{"formula": "tetragonal SnF4 (001)/orthorhombic GaO2H (100) stack", "xc": "r2SCAN+rVV10 with HSE06 band edges", "valence band discontinuity ΔEv (positive if higher in SnF4) [eV]": -3.28, "conduction band discontinuity ΔEc (positive if higher in SnF4) [eV]": -3.26}
{"formula": "orthorhombic Zr3AlN (010) on a cubic ZnS (110) substrate", "xc": "r2SCAN+rVV10", "remark": "this method failed a lab check: work of separation", "work of separation W_sep [J m⁻²]": 2.66}
{"formula": "Cr (110)/YAlO3 (001) interface", "xc": "r2SCAN+rVV10 with HSE06 band edges", "electron barrier height [eV]": 2.84}
{"formula": "TiNi6Si", "sg": "#225", "case": "partner: Cu(001)", "xc": "r2SCAN meta-GGA", "W_adh with Cu(001) (DFT, r²SCAN) [J m⁻²]": 4.29, "wetting ratio Wad/2γ with Cu(001) (r²SCAN)": 1.23}
{"formula": "Ni (001)/NaTaO3 (010) interface", "xc": "r2SCAN+rVV10", "interface distance d_int [angstrom]": 1.99}
{"formula": "Fe(110) on LiTaO3(10−10) (lithium niobate structure)", "xc": "r2SCAN+rVV10", "interface distance d_int [angstrom]": 1.59}
{"formula": "cubic BaO (100) on a tetragonal In2S3 (001) substrate", "xc": "r2SCAN+rVV10", "work of separation W_sep [J m⁻²]": 0.868, "d_min (film–substrate) [angstrom]": 2.21, "dipole potential step across the interface [eV]": -3.78}
{"formula": "Ti2AlN", "sg": "#129", "xc": "r2SCAN meta-GGA", "modulus of rigidity (G) [GPa]": 93, "Young's modulus [GPa]": 233, "observed": "Ti2AlN (P63/mmc): shear modulus = 120 GPa (speed of sound), Young's modulus = 277 GPa (ultrasonic pulse echo)"}
{"formula": "cubic Si (111)/cubic OsSi (100) stack, coincidence cell 2", "xc": "r2SCAN+rVV10 with HSE06 band edges", "valence band discontinuity ΔEv (positive if higher in Si) [eV]": -0.556, "conduction band discontinuity ΔEc (positive if higher in Si) [eV]": -0.234}
{"formula": "cubic CdF2 (111)/cubic HgF2 (111) stack", "xc": "r2SCAN+rVV10 with HSE06 band edges", "valence band discontinuity ΔEv (positive if higher in CdF2) [eV]": -0.713, "conduction band discontinuity ΔEc (positive if higher in CdF2) [eV]": 2.03}
{"formula": "cubic SrF2 (111)/cubic SrS (100) stack", "xc": "r2SCAN+rVV10 with HSE06 band edges", "valence band discontinuity ΔEv (positive if higher in SrF2) [eV]": -4.42, "conduction band discontinuity ΔEc (positive if higher in SrF2) [eV]": 1.23}
{"formula": "cubic BaMoO3 (110) on a cubic BAs (110) substrate", "xc": "r2SCAN+rVV10", "d_min (film–substrate) [angstrom]": 1.41, "dipole potential step across the interface [eV]": -1.89}
{"formula": "Zr3Re3OsBe2", "sg": "P4322", "case": "(116) surface", "xc": "r2SCAN meta-GGA", "vacuum work function [eV]": 4.13}
{"formula": "cubic RbI (110) on an orthorhombic BaI2 (100) substrate, coincidence cell 2", "xc": "r2SCAN+rVV10", "work of separation W_sep [J m⁻²]": 0.289, "d_min (film–substrate) [angstrom]": 3.57, "dipole potential step across the interface [eV]": -1.04}
{"formula": "Fm-3m PbS(100) on Pm-3m UO3(100)", "xc": "r2SCAN+rVV10 with HSE06 band edges", "valence band discontinuity ΔEv (positive if higher in PbS) [eV]": 2.01, "conduction band discontinuity ΔEc (positive if higher in PbS) [eV]": 0.116}
{"formula": "dicalcium stannate", "sg": "#55", "xc": "r2SCAN meta-GGA", "ε∞ (r2SCAN)": 3.66}
{"formula": "cubic SrTiO3 (100) on an orthorhombic Sb2Se3 (100) substrate", "xc": "r2SCAN+rVV10", "work of separation W_sep [J m⁻²]": 0.394, "d_min (film–substrate) [angstrom]": 2.68, "dipole potential step across the interface [eV]": 0.269}
{"formula": "cubic CaS (100) on a double perovskite Ca3WO6 (001) substrate", "xc": "r2SCAN+rVV10", "work of separation W_sep [J m⁻²]": 1.56, "d_min (film–substrate) [angstrom]": 2.24, "dipole potential step across the interface [eV]": 1.34}
{"formula": "rhombohedral RbDyO2 (10-14)/C-type Dy2O3 (110) stack", "xc": "r2SCAN+rVV10 with HSE06 band edges", "remark": "4f levels left out", "valence band discontinuity ΔEv (positive if higher in RbDyO2) [eV]": 0.212, "conduction band discontinuity ΔEc (positive if higher in RbDyO2) [eV]": -0.243}
{"formula": "F-43m AlAs(110) on Pbam PbZrO3(001)", "xc": "r2SCAN+rVV10 with HSE06 band edges", "valence band discontinuity ΔEv (positive if higher in AlAs) [eV]": 2.40, "conduction band discontinuity ΔEc (positive if higher in AlAs) [eV]": 0.850}
{"formula": "body-centered cubic V (110) on a monoclinic Gd3BiO3 (20-1) substrate", "xc": "r2SCAN+rVV10", "remark": "this method failed a lab check: work of separation", "work of separation W_sep [J m⁻²]": 2.59}
{"formula": "Si0.875Sn0.125/Si0.96875Ge0.03125 heterostructure grown on Si(001)", "xc": "HSE06 with spin–orbit coupling", "conduction band discontinuity ΔEc (positive if higher in Si0.96875Ge0.03125) [eV]": 0.0405, "valence band discontinuity ΔEv (positive if higher in Si0.875Sn0.125) [eV]": 0.457, "calculated Eg(Si0.875Sn0.125) [eV]": 0.600, "calculated Eg(Si0.96875Ge0.03125) [eV]": 1.10}
{"formula": "V5B6(101) surface", "sg": "#65", "xc": "r2SCAN meta-GGA", "vacuum work function [eV]": 4.66}
{"formula": "In0.125Ga0.875As0.8125P0.1875/GaAs heterostructure grown on GaAs(001)", "xc": "HSE06 with spin–orbit coupling", "conduction band discontinuity ΔEc (positive if higher in GaAs) [eV]": 0.0415, "valence band discontinuity ΔEv (positive if higher in In0.125Ga0.875As0.8125P0.1875) [eV]": -0.0392, "calculated Eg(In0.125Ga0.875As0.8125P0.1875) [eV]": 1.30, "calculated Eg(GaAs) [eV]": 1.30}